{"compound": "Zr2PtCo3Si2Ge2", "space_group": "Pm", "system": "periodic 2/2 multilayer", "method": "MACE-MPA-0 (machine-learned potential)", "atomic volume [Å³/atom]": 14.8}
{"compound": "BaPdRuSi2", "space_group": "I-4m2", "method": "LDA", "atomic volume [Å³/atom]": 19.5}
{"compound": "TaMoC2", "space_group": "P-6m2", "system": "1 + 1 superlattice", "method": "MACE-MPA-0 (machine-learned potential)", "atomic volume [Å³/atom]": 11.0}
{"compound": "CuCNSe", "space_group": "P63mc", "method": "GGA-PBEsol", "atomic volume [Å³/atom]": 19.2}
{"compound": "Ta8MnFeP2", "space_group": "P422", "system": "periodic 1/1 multilayer", "method": "MACE-MPA-0 (machine-learned potential)", "atomic volume [Å³/atom]": 15.8}
{"compound": "Fe2Pt2NiAuCu2", "space_group": "P-4m2", "system": "periodic 1/1 multilayer", "method": "SevenNet-l3i5 (machine-learned potential)", "atomic volume [Å³/atom]": 13.7}
{"compound": "ordered MgSnSb0.5P0.5As", "space_group": "P1", "system": "periodic 1/1 multilayer", "method": "PET-MAD-S 1.6+D3(BJ) (machine-learned potential)", "atomic volume [Å³/atom]": 28.2}
{"compound": "ordered GaBiSe0.5S0.5", "space_group": "P2/m", "system": "periodic 2/2 multilayer", "method": "rev-vdW-DF2", "atomic volume [Å³/atom]": 27.8}
{"compound": "Hf2Zr3Rh", "space_group": "R-3m", "method": "GGA-PBEsol", "atomic volume [Å³/atom]": 20.6}
{"compound": "Au5Sn", "space_group": "R32", "method": "r²SCAN", "atomic volume [Å³/atom]": 18.4, "measured": "volume 17.88 Å³/atom (diffraction)"}
{"compound": "LuScH2Br4", "space_group": "P-6m2", "system": "periodic 1/1 multilayer", "method": "rev-vdW-DF2", "atomic volume [Å³/atom]": 20.1}
{"compound": "hexagonal Gd2O3", "method": "SevenNet-l3i5 (machine-learned potential)", "atomic volume [Å³/atom]": 14.5, "measured": "Gd2O3 (Ia-3): volume 15.70 Å³/atom (diffraction)"}